Computed values

compound; symmetry; system; theory; V/N [Å3/atom]; measured
Ta3Ru4Ti; I4/mmm; -; PET-OMat-S (machine-learned potential); 16; -
GdInS2; R-3m; -; MS-B86bl; 27; -
PbS; I4/mmm; -; DFT-LDA; 25; PbS (Fm-3m): volume = 26.15 Å³/atom (diffraction)
HfSn4Se10; P-3m1; +0.75% (0001) biaxial strain; SevenNet-l3i5+D3(BJ) (machine-learned potential); 26; -
GeSe; Pmma; -; r²SCAN+D3(BJ); 29; GeSe (Pnma): volume = 22.57 Å³/atom (diffraction)
NaBaCdSb; P4/nmm; -; r2SCAN meta-GGA; 33; -
TaReTe4; Pmma; -; DFT-LDA; 24; -
CoIr2Ni3Si6; P4mm; -; r2SCAN meta-GGA; 12; -
Bi2Te3O10; C2/c; -1.5% biaxial strain in the (001) plane; DFT (PBEsol); 16; -
V4Mo3Ru2; P-3m1; at p = 8 GPa; r2SCAN meta-GGA; 14; -
Ca2BiSbO6; C2/m; -; LAK; 14; -
Yb2O2Se; P-3m1; at p = 3 GPa; PET-OMat-S (machine-learned potential); 16; Yb2O2Se (P-3m1) at ambient pressure: volume = 16.41 Å³/atom (diffraction)